perovskite MnVO3 by r²SCAN -> max. atomic moment 3.90 Bohr magnetons, saturation magnetic polarisation Js 0.00 T, energy gain of the FM state over the most stable alternative spin configuration -1.1 meV per magnetic atom
UNSe in P4/nmm by r2SCAN+rVV10 -> magnetic moment 0.3 Bohr magnetons per atom
Na2MnVO4 in Pc by GGA-PBE -> max. atomic moment 3.67 Bohr magnetons, saturation magnetic polarisation Js 0.41 T, spin polarization ratio at the Fermi energy (absolute value) 100 %, energy gain of the FM state over the most stable alternative spin configuration 10 meV per magnetic atom
Zr3N3TeF in Cmcm by r²SCAN -> average volume per atom 16 A^3/atom
ZrHgSnTe in P4/nmm by r²SCAN -> average volume per atom 26 A^3/atom
Rb4OBr2 in I4/mmm by DD-r2SCANH with spin-orbit coupling -> calculated band gap 3.6 eV
Ge2SiO6 in Cm by r2SCAN+rVV10 -> magnetic moment 0.0 Bohr magnetons per atom
La4Ir3 in I-43d by GGA-PBE -> average volume per atom 26 A^3/atom
LiLuO2 in I41/amd by an estimate of Ce³⁺'s light (PBEsol ΔSCF and a learned potential's force constants) -> estimated Ce³⁺ Stokes shift 0.39 eV, est. emission FWHM per band (Ce³⁺ doublet, 300 K) 256 meV
BaFe2CmO5 in P4/mmm by r2SCAN+U -> D_calc 8.04 g/cm3, E_hull (compound itself excluded from the hull) 17 meV/atom
KBF4 in I-42m by GGA-PBE -> D_calc 2.10 g/cm3, E_hull (compound itself excluded from the hull) -240 meV/atom, crystal binding energy relative to isolated atoms 4.98 eV/atom; vs experiment: KBF4 (avogadrite, Pnma): density = 2.5 g/cm³
Na2H2S3O10F2 in P21212 by DD-r2SCANH -> calculated band gap 11.3 eV
CrSbO4 in Cmmm by r2SCAN+U+rVV10 -> max. atomic moment 2.44 Bohr magnetons, saturation magnetic polarisation Js 0.00 T, energy gain of the FM state over the most stable alternative spin configuration -3 meV per magnetic atom
TlBa2NbO6 in Fm-3m by HSE06 with spin-orbit coupling -> calculated band gap 3.8 eV
K4Ac7Cl25 in Pm by HSEsol -> E_form -2.6 eV/atom
Cs2CuTaS4 in Fddd by r2SCAN+rVV10 -> magnetic moment 0.0 Bohr magnetons per atom